Calculated properties

Within PBEsol, ErAu₂ in I4/mmm, No. 139 is found to have an atomic volume of 20 Å^3/atom. When it is measured, the volume is 19.94 Å³/atom (diffraction).